DFT-PBEsol run on pyrargyrite silver thioantimonite finished: calculated lowest direct bandgap = 0.969 eV
DFT-PBE run on MgHgH3F (space group Amm2), at 4 GPa finished: calculated lowest direct bandgap = 0.783 eV
PBE0@PBE run on Cd3SeTe2 (space group I-4m2, tetragonal) (remark: doubtful: the k-mesh, or the interpolation on it, may be too coarse) finished: calculated lowest direct bandgap = 1.995 eV
DFT (LDA) run on Li2NbPO6 (space group R3, rhombohedral) finished: calculated lowest direct bandgap = 3.204 eV
PBE0@PBE run on cubic potassium cadmium fluoride, P = 6 GPa finished: calculated lowest direct bandgap = 8.368 eV
GFN1-xTB (tight binding) run on SnSi5C6 (space group P3m1), +1.5% biaxial strain in the (10-10) plane, other dimensions held finished: calculated lowest direct bandgap = 2.490 eV
DFT-HSE06 run on zirconium titanate (space group Cmmm, orthorhombic) finished: calculated lowest direct bandgap = 3.778 eV [lab value: ZrTiO4 (alloy, Pbcn): band gap = 3.65 eV (diffuse reflectance at room temperature)]
PBE0 run on Ba2SrTi3O9 (space group Pmm2, orthorhombic), under uniaxial strain of +1% in the [010] direction finished: calculated lowest direct bandgap = 4.503 eV
HSE06@PBE run on MgSiO3 (space group Ibam) finished: calculated lowest direct bandgap = 6.454 eV [lab value: MgSiO3 (enstatite, Pbca): band gap = 8.8 eV (300 K, normal-incidence specular reflectance)]
RPBE run on Sn2SO, two-dimensional (2D) nanosheet, isotropic in-plane strain of +2% finished: calculated lowest direct bandgap = 1.794 eV
DFT (LDA) run on MgZn2O3 (space group P3m1), -0.75% biaxial strain in the (10-10) plane finished: calculated lowest direct bandgap = 1.352 eV [lab value: MgZn2O3 (alloy, P63mc): band gap = 3.99 eV (film, optical transmission)]
PBE0@PBE run on SnSb2Te4, two-dimensional (2D) nanosheet, uniaxial strain of +6% in the sheet plane, transverse to the shortest primitive vector finished: calculated lowest direct bandgap = 1.197 eV